Q: What does PBE give for the (001) surface plane of MgC₂ (space group No. 139) (14.1 Å film)?
A: The ionization potential is 6.9 eV.

Task: estimate the PBE result for the (100) surface plane of NbWMo (space group No. 42) (6.4 Å film).
Answer: surface energy σ 3.4 J/m2

Q: What does Stillinger-Weber (force field) give for HgZn₂S₂Se (space group No. 44) (remark: without LO-TO splitting)?
A: The highest-frequency Γ mode without LO–TO splitting is 447 cm^-1.

Task: estimate the rev-vdW-DF2 result for a neutral Mo-on-Se antisite (Mo_Se) (next to 3 Mo) in TiMoS₃Se (space group No. 156) (36-atom cell).
Answer: electronic density of states near the Fermi level (within about 0.4 eV) 0.471 states/eV per atom

Task: estimate the PBE+D3(BJ) result for a two-dimensional (2D) nanosheet of 1T-TiSe₂ (2 layers).
Answer: mean nearest-neighbour distance 2.544 angstrom, vertical distance between the top and bottom atoms 9.080 angstrom and average interlayer spacing 5.941 angstrom

Task: estimate the RPBE result for the (110) surface of InGaN2 (space group I-42d) (3.4 Å film).
Answer: computed minimum direct band gap 1.995 eV
Experiment gives In0.5Ga0.5N (alloy, wurtzite, P63mc) a band gap of 1.75 eV (film, 295 K, optical absorption).

Q: What does PW91 give for the (110) surface plane of NbRu₂Al (space group No. 123) (8.8 Å film)?
A: The E_vac − EF is 4.6 eV.

Task: estimate the SevenNet-l3i5 (machine-learned potential) result for Ba₂SrPbHf₄O₁₂ (space group No. 139).
Answer: heat of formation -3.2 eV per atom